compound & space group & case & theory & remark & result & lab value \\
\hline
ZrNb$_{5}$C$_{4}$ & P3m1 & - & HSE06 & - & calculated energy gap 0.00 eV & - \\
Sr4Sn3O10 & I4/mmm & +1.6% biaxial strain in the (100) plane & MACE-MPA-0 (machine-learned potential) & - & cell volume per atom 14.8 Å^3/atom & - \\
Fe$_{2}$Ga$_{2}$O$_{5}$ & P$\bar{3}$m1 & - & PBEsol+SOC & - & calculated energy gap 0.00 eV & - \\
ferroelectric LiTaO$_{3}$ & R3c & - & HSE06@PBE & - & calculated energy gap 5.65 eV & band gap 4.8 eV (powder, UV-vis diffuse reflectance) \\
Hf$_{8}$NiCo$_{3}$ & P4/mmm & +2.25% biaxial strain in the (001) plane, other dimensions held & r²SCAN & - & electronic DOS in a window of about ±0.4 eV centered on the Fermi energy 0.874 states/eV per atom; DOS spin polarization near E$_{F}$ -5.90 %; largest local magnetic moment (spin contribution) 1.568 μ_B; strain-induced change in total energy 16.45 meV/atom; mean in-plane stress σ$_{∥}$ (positive = tensile) 6.341 GPa & - \\
Ca2AuO2Cl & R-3m & - & rSCAN & - & electron effective mass m* 0.58 m₀ & - \\
K$_{2}$BaSiSe$_{4}$ & I$\bar{4}$2m & - & MACE-MPA-0 (machine-learned potential) & - & lowest optical phonon frequency at Γ (imaginary shown as negative) -30.07 1/cm & - \\
Ti2PtCuAl2 & P-6m2 & -0.8% uniaxial strain along [1-100] & EAM (force field) & - & strain-induced change in total energy 0.222 meV/atom; uniaxial stress (tension positive) -0.598 GPa & - \\
CH$_{3}$SiNO & Pnma & at 6 GPa & HSE06+D3(BJ) & without LO-TO splitting & highest optical phonon frequency at Γ 2418 1/cm & - \\
Mg$_{12}$Zn$_{2}$In$_{3}$Ga & P$\bar{6}$ & - & AM05 & - & electronic DOS in a window of about ±0.4 eV centered on the Fermi energy 0.394 states/eV per atom & - \\
wurtzstannite Cu$_{2}$HgGeS$_{4}$ & - & - & HSE06 & - & unit-cell edge length a 7.730 Å; b-axis length 6.590 Å; cell parameter along the c axis 6.336 Å; density 5.439 g cm⁻³; average nearest-neighbour interatomic distance 2.293 Å; shortest bond length from Ge to its first coordination sphere 2.231 Å & a = 7.688, b = 6.556, c = 6.314 Å (X-ray powder diffraction, on the paper's own axes), density 5.526 g/cm³ (wurtz-stannite, 300 K, X-ray) \\
TiCo$_{2}$Ge & P4/mmm & - & r²SCAN & - & calculated energy gap 0.00 eV & - \\